Computed values

CuPS3 (space group P42/mnm) (at 2 GPa) was studied in r2SCAN+D4 (remark: without LO-TO splitting), where its highest optical phonon frequency at Γ equals 583 cm-1. Within GAM, lutetium tantalate (LuTaO4) (space group I41/a) is found to have an ε∞ (isotropic average) of 4.447, a directionally averaged long-wavelength refractive index of 2.109 and an extraordinary minus ordinary refractive index of -0.059. In the lab, LuTaO4 (M'-type fergusonite, P2/a, P2/c) shows an electronic permittivity of 4.18 (ceramic, 300 K, infrared reflectivity fit). Mn2VO4 (space group C2/m) was studied in rMS-RPBEl (remark: not the ground state; doubtful: it includes the strain energy of another functional's geometry), where its E_form equals -1.76 eV atom⁻¹. Within DD-RSH-CAM, CsKNa2S2 (space group P4mm) is found to have a calculated smallest direct gap of 4.338 eV.